Compound, Space group, Method, Formation energy per atom [eV per atom], measured
Cs2ZrSe3, Cmcm, r²SCAN+rVV10, -1.64, -
GeP3, No. 166, r2SCAN, 0.03, -
CaTaN2, No. 194, r2SCAN, -1.42, "CaTaN2 (R-3m): formation enthalpy -643.7 kJ/mol (powder, high-temperature oxide melt drop solution calorimetry)"
Zr4Te3S, No. 187, r2SCAN, -1.19, -
RbKPtTe2, No. 44, r²SCAN+rVV10, -0.94, -
TaHS, No. 166, r2SCAN, -0.68, -
Ca2VN3, No. 15, r²SCAN+rVV10, -1.47, -
SrNF, C2/m, rev-vdW-DF2, -2.33, -
NaTiO(BO3), Pnma, r2SCAN, -2.79, -
RbAg3SeBr2, No. 67, r2SCAN, -0.67, -
Ca4LaN3, No. 166, r2SCAN, -1.04, -
NaWO2N, No. 26, r²SCAN+rVV10, -1.77, -
Na2Ba2O3, No. 199, r2SCAN, -2.06, -
YBe3Al2, No. 65, r2SCAN, -0.21, -
PrRh2IrB2, No. 180, r²SCAN+rVV10, -0.71, -
In2Te3, No. 44, r²SCAN+rVV10, -0.41, "In2Te3 (cubic, F-43m): formation enthalpy -191.6 kJ/mol (298 K)"